{"compound": "Cs2CuF4", "space_group": "I4/mmm, tetragonal", "method": "LAK", "maximum spin magnetic moment on a single atom [μB]": 0.799}
{"compound": "hexagonal TaB2", "method": "PBEsol", "electronic density of states near the Fermi level (within about 0.2 eV) [states/eV per atom]": 0.326, "Fermi-surface average of v_F [10⁵ m/s]": 8.862}
{"compound": "ordered Si0.5Ge0.5", "space_group": "P63mc, hexagonal", "system": "-4.5% biaxial strain in the (0001) plane", "method": "LDA", "strain energy per atom [meV per atom]": 61.26, "direction-averaged in-plane stress σ_ip (positive for tension) [GPa]": -11.12}
{"compound": "Mo3ReS5Se3", "space_group": "P3m1", "method": "r2SCAN+rVV10", "electronic density of states near the Fermi level (within about 0.4 eV) [states/eV per atom]": 0.198, "spin polarisation in the vicinity of the Fermi level [%]": 43.85, "maximum spin magnetic moment on a single atom [μB]": 0.532}
{"compound": "In2AlSbAs2", "space_group": "Imm2, orthorhombic", "system": "on the lattice of In2GaSbAs2", "method": "HSE06", "calculated E_g^dir [eV]": 1.006}
{"compound": "PbCl2-type BaI2", "method": "PBE+D3(BJ)", "calculated E_g^dir [eV]": 3.521}
{"compound": "rock salt AgCl", "space_group": "Fm-3m, cubic", "system": "+1% biaxial strain in the (001) plane", "method": "PBEsol+D3(BJ)", "directionally averaged hole effective mass (harmonic mean) [m0]": 0.625, "strain energy per atom [meV per atom]": 1.293, "direction-averaged in-plane stress σ_ip (positive for tension) [GPa]": 1.001}
{"compound": "ordered Hf0.75Zr0.25O2", "space_group": "I-42m, tetragonal", "method": "HSE06@PBE", "calculated E_g^dir [eV]": 6.357}
{"compound": "InGa5N6", "space_group": "Cm, monoclinic", "system": "+1% biaxial strain in the (001) plane", "method": "PBE0@PBE", "calculated E_g^dir [eV]": 3.034}
{"compound": "baddeleyite (ZrO2)", "system": "+1% uniaxial strain along [001]", "method": "rigid-ion Morse (force field)", "atomic volume [Å³ per atom]": 11.9, "expt.": "unstrained ZrO2 (P21/c): volume 11.88 Å³/atom (diffraction)"}
{"compound": "NbMoGe2Si2", "space_group": "F222, orthorhombic", "system": "-2.25% uniaxial strain along [100]", "method": "r²SCAN", "maximum first-shell Si–neighbour separation r_max [Å]": 3.296, "average strain perpendicular to the loading direction [%]": 0.582}
{"compound": "orthorhombic PdSi", "system": "+1.5% biaxial strain in the (001) plane, other dimensions held", "method": "PBE", "electronic density of states near the Fermi level (within about 0.2 eV) [states/eV per atom]": 0.257, "strain energy per atom [meV per atom]": 6.603, "direction-averaged in-plane stress σ_ip (positive for tension) [GPa]": 4.505}
{"compound": "Rb2Te", "space_group": "P63/mmc, hexagonal", "system": "at 3 GPa", "method": "revPBE+D3(BJ)", "atomic volume [Å³ per atom]": 35.8}
{"compound": "Na3WN3", "space_group": "Cc, monoclinic", "system": "+0.5% biaxial strain in the (010) plane", "method": "PBE", "strain energy per atom [meV per atom]": 0.177, "direction-averaged in-plane stress σ_ip (positive for tension) [GPa]": 0.465}
{"compound": "ordered Mg0.5Cd0.5GeP2", "space_group": "I-4, tetragonal", "method": "PBEsol", "unit cell dimension a [Å]": 5.734, "unit cell dimension c [Å]": 10.71, "ρ_calc [g/cm³]": 3.829, "average nearest-neighbor distance [Å]": 2.382, "shortest center-to-vertex distance in the Mg coordination polyhedron [Å]": 2.521, "maximum first-shell Mg–neighbour separation r_max [Å]": 2.521}
{"compound": "TiPtSi", "space_group": "Pnma", "system": "+2.4% biaxial strain in the (100) plane", "method": "LAK", "calculated band gap [eV]": 0.00}